Computed values

Formula	Space group	Case	Functional	Result	experiment
AgAuGa2Se4	Ama2	-	GGA-PBEsol	enthalpy of formation -0.30 eV atom⁻¹	-
Nb3Ge2	P4/mbm	-	r²SCAN	volume per atom 16.7 Å3/atom	-
C12H24N2S2	P-1	external pressure of 1.5 GPa	HSE06+D3(BJ)	calculated band gap 2.91 eV	-
Au3Al	I4/mmm	-	GGA-PBEsol	volume per atom 16.4 Å3/atom	-
InBPSb	P3m1	uniaxial strain ∥ [1-100]: -2.4%	Hartree-Fock	calculated band gap 5.52 eV	-
C4H10N2O4	P212121	-	EV93	harmonic mean of the directional hole effective masses 5.123 m₀	-
rock salt thallium(I) chloride	-	ε_biax = +1% in the (110) plane	PET-OMat-S (machine-learned potential)	volume per atom 35.1 Å3/atom	unstrained TlCl (Pm-3m): volume = 29.68 Å³/atom (diffraction)
V2Ru3Ir3	R-3m	+1.8% shear strain between [0001] and [11-20]	HSE12s	total energy per atom referenced to zero strain 2.083 meV per atom; shear stress component 2.928 GPa	-
ZrTi2V	P4/mmm	-	GGA-PBEsol	reflectance at 589 nm 52.65 %; n at 589 nm 2.946; optical extinction coefficient at a wavelength of 589 nm 3.052; n at 193 nm 0.908; optical extinction coefficient at a wavelength of 193 nm 2.038	-
HfAu4Zn	F-43m	-	PET-OMat-S (machine-learned potential)	volume per atom 19.0 Å3/atom	-
InSO3H	P-1	-	HSE	energy at which optical absorption first reaches 10 per micrometre 4.911 eV; reflectance at 589 nm 9.730 %; n at 589 nm 1.907; optical extinction coefficient at a wavelength of 589 nm 0.000; n at 193 nm 2.271; optical extinction coefficient at a wavelength of 193 nm 0.522	-
TiRuAl	Amm2	uniaxial strain ∥ [001]: -1.5%	r2SCAN+rVV10	calculated band gap 0.00 eV	-
Sc4RhCo3	P4/mmm	-	MACE-MPA-0 (machine-learned potential)	enthalpy of formation -0.52 eV atom⁻¹	-
tetragonal CaTiO3	I4/mcm	-	AM05	calculated minimum vertical band gap 2.284 eV	CaTiO3 (orthorhombic perovskite, Pnma): smallest direct gap = 3.5 eV (Gamma-Gamma, approximate)
TiMnTe4	C2/m	external pressure of 8 GPa	PBEsol+DMFT	largest screened d-shell local moment in the paramagnetic phase 3.038 μ_B; largest instantaneous d-electron local moment 3.289 μ_B	-
Zr2VAl3	R-3m	spins alternating (10-10) planes	GGA-PBEsol	net spin moment 0.00 Bohr magnetons per atom	-